Computed values

HfO2 (space group P3121) | PET-OMat-S (machine-learned potential) | volume per atom 24.9 Å³/atom [observed: HfO2 (P21/c): volume 11.53 Å³/atom (diffraction)]